Q: What does r²SCAN give for BaZnGa<sub>2</sub>Si (Imm2, no. 44)?
A: The mean atomic volume is 21 Å³ per atom.

Task: estimate the r²SCAN result for ScMnRhPt (F-43m, no. 216).
Answer: mean atomic volume 16 Å³ per atom

Measurements on KCu4(PO4)3 (P-1) find a volume of 11.85 Å³/atom (diffraction).
Q: What does r²SCAN give for KCu4(PO4)3 (P-1)?
A: The mean atomic volume is 12 Å³ per atom.

Task: estimate the r²SCAN result for FeNi3Cu (P21/m).
Answer: mean atomic volume 11 Å³ per atom

Q: What does r²SCAN give for FePt<sub>6</sub>Ag (P4/mmm, no. 123)?
A: The mean atomic volume is 15 Å³ per atom.

Q: What does r²SCAN give for Y<sub>2</sub>FeCoSi<sub>2</sub> (P-4m2, no. 115)?
A: The mean atomic volume is 18 Å³ per atom.

Q: What does r²SCAN give for Zr<sub>3</sub>Au<sub>2</sub> (P4/mmm, no. 123)?
A: The mean atomic volume is 20 Å³ per atom.

Q: What does r²SCAN give for TaNb<sub>6</sub>Co<sub>6</sub> (R-3m, no. 166)?
A: The mean atomic volume is 14 Å³ per atom.

In the lab, TbB2 (P6/mmm) shows a volume of 12.20 Å³/atom (diffraction).
Task: estimate the r²SCAN result for AlB2-type TbB<sub>2</sub>.
Answer: mean atomic volume 12 Å³ per atom

Experiment gives CaGe(PO4)2 (C2/c) a volume of 11.48 Å³/atom (293 K, diffraction).
Q: What does r²SCAN give for CaGe(PO<sub>4</sub>)<sub>2</sub> (C2/m, no. 12)?
A: The mean atomic volume is 12 Å³ per atom.

Q: What does r2SCAN+rVV10 give for BaInBi (P3m1)?
A: The mean atomic volume is 37 Å³ per atom.

Task: estimate the r²SCAN result for Ca5LaPd6 (Cmmm).
Answer: mean atomic volume 22 Å³ per atom